{"formula": "Pt2AuAg", "sg": "No. 12", "xc": "DFT (LDA)", "computed band gap [eV]": 0.0}
{"formula": "Zn2SeS", "sg": "No. 31", "xc": "PET-OMat-S+D3(BJ) (machine-learned potential)", "volume [Å³ per atom]": 21}
{"formula": "AlB2N3", "sg": "No. 119", "case": "(100)-oriented surface, 8.1 Å film", "xc": "PW91", "ionization energy [eV]": 5.4}
{"formula": "MgZnO2", "sg": "No. 187", "case": "Cu_Mg, 1 in 8", "xc": "vdW-DF-cx", "remark": "doubtful", "computed widest gap near the Fermi level [eV]": 0.553, "experiment": "MgZnO2 (alloy, P63mc): band gap = 4.5 eV (film)"}
{"formula": "YNbO4", "sg": "No. 4", "case": "(100)-oriented surface, 10.2 Å film", "xc": "DFT-PBE", "electron affinity [eV]": 4.1}
{"formula": "Cd2SeS", "sg": "No. 123", "xc": "DFT-PBEsol", "bulk modulus [GPa]": 79}
{"formula": "MnCo3", "sg": "No. 47", "xc": "vdW-DF", "magnetic moment [μB per atom]": 1.1, "experiment": "Co0.75Mn0.25 (alloy, Fm-3m): saturation moment per atom = 0.5 μB (magnetisation)"}
{"formula": "SnSiGeN4", "sg": "No. 6", "xc": "DFT-r2SCAN", "highest zone-centre vibration of the computed cell [cm⁻¹]": 1008, "energy of mixing from SnGe2N4 and SnSi2N4 in the Pm structure [meV/atom]": -21.89}
{"formula": "Si", "sg": "No. 141", "case": "O_i⁰, under +1% of biaxial strain in the (001) plane, 32-atom cell", "xc": "DFT-PBE", "largest shift of a host atom [Å]": 0.413}
{"formula": "Ga3Sc2AlP3N3", "sg": "No. 8", "xc": "MACE-MPA-0 (machine-learned potential)", "formation energy [eV per atom]": -0.8}
{"formula": "zinc-blende HgTe", "case": "(110)-oriented surface, 11.5 Å film", "xc": "DFT-r2SCAN", "surface energy [J/m²]": 0.2}
{"formula": "rutile SnO2", "sg": "P42/mnm", "xc": "revPBE+D3(BJ)", "volume [Å³ per atom]": 13, "experiment": "volume = 11.92 Å³/atom (diffraction)"}